Computed values

PET-MAD-S 1.6 (machine-learned potential) predicts that a sheet of Si3H (+1% biaxial strain in its plane) (remark: without LO-TO splitting) has a maximum zone-center phonon frequency (no LO-TO splitting) of 2160 cm-1. Experiment gives unstrained BP (zinc blende, F-43m) a highest zone-centre phonon of 794 cm⁻¹ (300 K, Raman scattering). GFN1-xTB (tight binding) predicts that zinc blende boron phosphide (under biaxial strain of +0.75% in the (001) plane) (remark: without LO-TO splitting) has a maximum zone-center phonon frequency (no LO-TO splitting) of 775 cm-1. PBEsol gives a two-dimensional crystal of Bi2MnS4 (remark: without LO-TO splitting) a maximum zone-center phonon frequency (no LO-TO splitting) of 279 cm-1. PBE+D3(BJ) gives tetragonal In3NAs2 in I-4m2 (remark: without LO-TO splitting) a maximum zone-center phonon frequency (no LO-TO splitting) of 376 cm-1. MACE-MPA-0 (machine-learned potential) predicts that trigonal NbHf2O6 in P-3m1 (remark: without LO-TO splitting) has a maximum zone-center phonon frequency (no LO-TO splitting) of 595 cm-1. PET-OMat-S (machine-learned potential) predicts that PdAu5Sn2 in Pmm2 (remark: without LO-TO splitting) has a maximum zone-center phonon frequency (no LO-TO splitting) of 126 cm-1. PBEsol gives tetragonal Hf2PbBaO6 in P4/mmm (remark: without LO-TO splitting) a maximum zone-center phonon frequency (no LO-TO splitting) of 762 cm-1. MACE-MPA-0 (machine-learned potential) predicts that hexagonal MgAg6O4 in P6_3mc (remark: without LO-TO splitting) has a maximum zone-center phonon frequency (no LO-TO splitting) of 530 cm-1. Experiment gives PdS (tetragonal PdS, P42/m) a highest zone-centre phonon of 400.1 cm⁻¹ (ceramic, 10 K, Raman scattering). PBEsol predicts that tetragonal palladium sulfide in P4_2/mmc (remark: without LO-TO splitting) has a maximum zone-center phonon frequency (no LO-TO splitting) of 410 cm-1. PET-OMAD-S+D3(BJ) (machine-learned potential) predicts that trigonal HfSSe in P3m1 (-1.5% [1-100] uniaxial strain) (remark: without LO-TO splitting) has a maximum zone-center phonon frequency (no LO-TO splitting) of 312 cm-1. PBEsol gives rhombohedral LuAgS2 in R-3m (keeping the KLuS2 lattice) (remark: without LO-TO splitting) a maximum zone-center phonon frequency (no LO-TO splitting) of 238 cm-1. PBEsol gives cubic Fe3Nb in Fm-3m (remark: without LO-TO splitting) a maximum zone-center phonon frequency (no LO-TO splitting) of 250 cm-1. PET-OMat-S (machine-learned potential) predicts that monoclinic palladium diphosphide in C2/c (remark: without LO-TO splitting) has a maximum zone-center phonon frequency (no LO-TO splitting) of 443 cm-1. PET-MAD-S 1.6 (machine-learned potential) predicts that tetragonal Hg4MgS5 in I-4 (remark: without LO-TO splitting) has a maximum zone-center phonon frequency (no LO-TO splitting) of 335 cm-1. MACE-MPA-0 (machine-learned potential) gives ScAl3O6 in R3 (remark: without LO-TO splitting) a maximum zone-center phonon frequency (no LO-TO splitting) of 708 cm-1. r2SCAN gives trigonal ZrSiC2 in P3m1 (remark: without LO-TO splitting) a maximum zone-center phonon frequency (no LO-TO splitting) of 823 cm-1. PET-OMat-S (machine-learned potential) gives trigonal ZrAlN2 in P-3m1 (remark: without LO-TO splitting) a maximum zone-center phonon frequency (no LO-TO splitting) of 628 cm-1. PET-MAD-S 1.6 (machine-learned potential) gives cubic zirconium dialuminide in Fd-3m (remark: without LO-TO splitting) a maximum zone-center phonon frequency (no LO-TO splitting) of 476 cm-1. PET-OMat-S (machine-learned potential) gives monoclinic CrNaTeS4 in P2/m (remark: without LO-TO splitting) a maximum zone-center phonon frequency (no LO-TO splitting) of 323 cm-1. Measurements on CaS (Fm-3m) at ambient pressure find a highest zone-centre phonon of 229 cm⁻¹ (single crystal, infrared reflection). PBE gives rock salt calcium sulfide in Fm-3m (at 0.5 gigapascals) (remark: without LO-TO splitting) a maximum zone-center phonon frequency (no LO-TO splitting) of 219 cm-1. MACE-MPA-0 (machine-learned potential) predicts that orthorhombic MoTa in Cmmm (keeping the WMo lattice) (remark: without LO-TO splitting) has a maximum zone-center phonon frequency (no LO-TO splitting) of 258 cm-1. PET-OMat-S (machine-learned potential) predicts that orthorhombic Ni2PdCoFe4 in Amm2 (remark: without LO-TO splitting) has a maximum zone-center phonon frequency (no LO-TO splitting) of 279 cm-1. PBEsol gives orthorhombic silver sulphide in Cmcm (under biaxial strain of -1.2% in the (100) plane) (remark: without LO-TO splitting) a maximum zone-center phonon frequency (no LO-TO splitting) of 288 cm-1. PET-OMat-S (machine-learned potential) predicts that orthorhombic strontium stannate in Imma (under biaxial strain of -4.5% in the (001) plane) (remark: without LO-TO splitting) has a maximum zone-center phonon frequency (no LO-TO splitting) of 763 cm-1. PET-OMat-S (machine-learned potential) gives hexagonal TlInCu2Co2 in P-6m2 (remark: without LO-TO splitting) a maximum zone-center phonon frequency (no LO-TO splitting) of 209 cm-1. EAM (force field) gives monoclinic Co6Fe5Ti in P2/m (remark: without LO-TO splitting) a maximum zone-center phonon frequency (no LO-TO splitting) of 350 cm-1. SevenNet-l3i5 (machine-learned potential) predicts that CaCuOSe in Pmmm (remark: without LO-TO splitting) has a maximum zone-center phonon frequency (no LO-TO splitting) of 410 cm-1. AM05 predicts that cubic RuSi2 in Fm-3m (remark: without LO-TO splitting) has a maximum zone-center phonon frequency (no LO-TO splitting) of 280 cm-1. SevenNet-l3i5 (machine-learned potential) gives rhombohedral Ru4GeSi3 in R3 (remark: without LO-TO splitting) a maximum zone-center phonon frequency (no LO-TO splitting) of 416 cm-1. Experimentally, unstrained CuGaSe2 (I-42d) has a highest zone-centre phonon of 257 cm⁻¹ (polarised infrared reflectivity). LDA gives chalcopyrite copper gallium diselenide (under biaxial strain of -0.8% in the (001) plane) (remark: without LO-TO splitting) a maximum zone-center phonon frequency (no LO-TO splitting) of 256 cm-1. r2SCAN gives a two-dimensional crystal of TiSiTe (remark: without LO-TO splitting) a maximum zone-center phonon frequency (no LO-TO splitting) of 362 cm-1. When InN (F-43m) is measured, the highest zone-centre phonon is 457 cm⁻¹ (film, Raman scattering). SevenNet-l3i5+D3(BJ) (machine-learned potential) gives hexagonal indium nitride (remark: without LO-TO splitting) a maximum zone-center phonon frequency (no LO-TO splitting) of 567 cm-1.